Calculated properties

compound, symmetry, system, theory, remark, result, observed
ordered Mg₀.₅Zn₀.₅O, Cm, -, SevenNet-l3i5+D3(BJ) (machine-learned potential), -, formation enthalpy -2.1 eV/atom, -
Al₂GePt₉, P-3m1, -, SevenNet-l3i5 (machine-learned potential), -, "elastic stiffness constant C44 53.87 GPa; ν_VRH 0.368; speed of sound (longitudinal, polycrystalline) 4.169 km/s; polycrystalline transverse sound velocity 1.906 km/s; Debye temperature derived from elastic moduli 257.9 K", -
NaLaTi2O6, P4/mmm, -, PBEsol+U, doubtful, electron effective mass m* 0.70 m_0, -
lead(II) selenide, -, "two-dimensional crystal, -1% uniaxial strain in its plane, at right angles to a shortest lattice vector", DFT-LDA, -, calculated band-gap energy 1.0 eV, -
CaIn₂Se₄, Aem2, -, HSE06@PBE, -, calculated band-gap energy 2.2 eV, -
yttrium orthoniobate, P2₁/c, -, PBE0@PBE, -, calculated direct band gap 4.746 eV, YNbO4 (C2/c): optical gap 4.3 eV (luminescence excitation spectrum)
BiS₆Sb₃, R3m, -, PBE+D3(BJ), -, mass density 5.292 g/cm³; mean NN distance 2.720 Å; a-axis lattice constant 3.912 Å; unit-cell edge length c 54.45 Å; average distance from the S site to its first coordination shell 2.787 Å, -
orthorhombic bismuth orthoniobate, -, +4.5% shear strain between [100] and [010], r2SCAN meta-GGA, doubtful, hole effective mass (harmonic mean over directions) 3.279 m_0, -
INaSiSr₂, P4mm, +2.25% shear strain between [100] and [001], vdW-DF-C09, -, E_strained − E_unstrained 0.164 meV/atom; shear stress σs 0.055 GPa, -
zirconium(IV) sulfide, P6₃/mmc, -, LDA (VWN), doubtful, "near-Fermi-level density of states (DOS, window half-width ≈ 0.2 eV) 0.219 states/eV per atom", -
Ti2VMoN2, Imm2, "+2% uniaxial strain along [010], other dimensions held", r2SCAN meta-GGA, -, "near-Fermi-level density of states (DOS, window half-width ≈ 0.2 eV) 0.647 states/eV per atom; E_strained − E_unstrained 6.085 meV/atom; longitudinal stress in uniaxial tension (+) or compression (−) 8.069 GPa", -
EuHfKNbO₆, F-43m, -, DFT (PBEsol), -, a-axis lattice constant 8.086 Å; mass density 7.016 g/cm³; mean NN distance 2.165 Å, -
anatase titania, -, -, PET-OMat-S (machine-learned potential), without LO-TO splitting, highest Γ-point phonon frequency 606 cm^-1, "highest zone-centre phonon 639 cm⁻¹ (anatase, powder, Raman)"
L12 Pt₃Y, -, -, DFT (PBEsol), -, atomic volume 17 A^3/atom, volume 16.84 Å³/atom (diffraction)
NaAgNi2O3, P212121, -, PBE+U, -, a-axis lattice constant 6.100 Å; cell length b 6.224 Å; unit-cell edge length c 9.860 Å, -
ordered AlSe₀.₇₅S₀.₂₅, Pm, -, PBE+D3(BJ), doubtful, electron effective mass m* 0.46 m_0, -